Simulation summary

fluorite-type H2La [Fm-3m] by PET-MAD-S 1.6 (machine-learned potential) → compression modulus 50 GPa; vs observed: bulk modulus = 66.7 GPa (at room temperature, by high-pressure x-ray diffraction)
ordered AlAs0.5Sb0.5 [P-4m2] by DFT-PBE → compression modulus 58 GPa
PtNi2Fe3 [P3m1] by EAM (force field) → compression modulus 192 GPa
ordered Sn0.5Si0.5O2 [R-3m] by rigid-ion Morse (force field) → compression modulus 98 GPa
Hf3NbO8 [Cmmm] by MACE-MPA-0 (machine-learned potential) → compression modulus 266 GPa
CSi3 [Fmm2] by DFT-PBE → compression modulus 117 GPa
anatase HfO2 by DFT-PBE → compression modulus 185 GPa; vs observed: HfO2 (PbCl2 type, Pnma): bulk modulus = 340 GPa
AlAs2Ga2P [I-4m2] by DFT-PBEsol → compression modulus 75 GPa
AlMoTi [P3m1] by EAM (force field) → compression modulus 77 GPa
zinc-blende InSb by DFT (LDA) → compression modulus 46 GPa; vs observed: bulk modulus = 46 GPa (zincblende)
N3Sc2Y [C2/m] by PET-OMAD-S (machine-learned potential) → compression modulus 188 GPa
Fe3S8Ta3 [R-3m] by MACE-MPA-0 (machine-learned potential) → compression modulus 69 GPa
LiTlIn2C2 [P-6m2] by DFT-r2SCAN → compression modulus 36 GPa
C4NbV3 [P4/mmm] by MACE-MPA-0 (machine-learned potential) → compression modulus 311 GPa
AlCuSe4Zn2 [I-42m] by PET-OMat-S (machine-learned potential) → compression modulus 60 GPa
Al3AsPSb [P3m1] by DFT-r2SCAN → compression modulus 71 GPa
Ag5CoSn2 [Pmm2] by MACE-MPA-0 (machine-learned potential) → compression modulus 75 GPa
CHfNV [P4/mmm] by DFT-PBE → compression modulus 254 GPa
PtSiTi [F-43m], in the unit cell of TiNiSi by DFT-PBEsol → compression modulus 356 GPa
wurtzite CdSe [P63mc] by PBE+D3(BJ) → compression modulus 50 GPa; vs observed: bulk modulus = 53 GPa
Al3AsGa2P4 [R3m] by GFN1-xTB (tight binding) → compression modulus 67 GPa
FeMnSc2Si2 [P-4m2] by SevenNet-l3i5 (machine-learned potential) → compression modulus 115 GPa
delta-NTa by DFT-PBE (remark: doubtful) → compression modulus 332 GPa; vs observed: NTa (phase not stated): bulk modulus = 288 GPa
ordered In1.5Al0.5O3 [R-3], R3 atomic arrangement with 12% mixed pairs by MACE-MPA-0 (machine-learned potential) → compression modulus 167 GPa